First-principles data

crystal; symmetry; system; theory; remark; result; experimental value
orthorhombic ordered TaAs0.5P0.5; Imm2; -; PET-OMAD-S (machine-learned potential); -; volume 16.3 Å³ per atom; -
rhombohedral RbYS2; R-3m; (11-20) slab, 4.1 Å thick; MACE-MPA-0 (machine-learned potential); -; surface energy 0.42 J/m²; -
trigonal Sc2Ge2Te5; P-3m1; substitutional Sb impurity at the Te site (next to 3 Sc), 1/20 substitution; DFT (LDA); doubtful; "net spin moment of the cell 0.030 μB; largest spin moment on one atom 0.006 μB"; -
orthorhombic ordered Zr0.5Ti0.5Si; Pmc21; (010) slab, 10.4 Å thick; DFT (LDA); -; density of states within about 0.2 eV of the Fermi level 0.761 states/eV per atom; -
cubic indium monoarsenide (InAs); Pa-3; -; MACE-MPA-0 (machine-learned potential); -; volume 27.2 Å³ per atom; InAs (F-43m): volume = 27.79 Å³/atom (diffraction)
Li2HOI; Pnma; (001) surface, 13.2 Å film; DFT (PBE); -; electron affinity 2.02 eV; -
monoclinic Pt3NiSi4; Pm; substitutional Sb impurity at the Si site (next to 2 Ni, 4 Pt and 2 Si), Sb doping level: 12.5%; DFT (PBEsol); -; density of states within about 0.4 eV of the Fermi level 0.302 states/eV per atom; -
tetragonal ordered Hf0.25Ti0.75; P4/mmm; -; r²SCAN+SOC; doubtful: it includes the strain energy of another functional's geometry; formation energy 0.10 eV per atom; -
vacancy-ordered double perovskite rubidium hexachlorostannate(IV); Fm-3m; neutral Sn monovacancy, 36-atom supercell; rSCAN; doubtful: the run may have ended in a false, metastable or unconverged electronic or spin state; "net spin moment of the cell 4 μB; largest spin moment on one atom 0.649 μB"; -
rhombohedral ZnNi3O4; R-3m; neutral O monovacancy (next to 4 Ni and 2 Zn), 32-atom supercell; DFT (PBEsol); -; "mean outward shift of the defect site's first shell of neighbours -0.129 Å; largest shift of a host atom 0.232 Å"; -
defect chalcopyrite CdGa2Se4; I-4; neutral Ga vacancy (site 1 of 2), 35-atom cell; r²SCAN+D4; -; "calculated widest gap near the Fermi level 0.792 eV; calculated gap between filled and empty levels 0.000 eV"; undoped CdGa2Se4 (defect chalcopyrite, I-4): band gap = 2.43 eV (298 K)
NiCu2; -; film, in (111) orientation,, thickness ≈ 13 Å; RPBE; -; work function 4.60 eV; -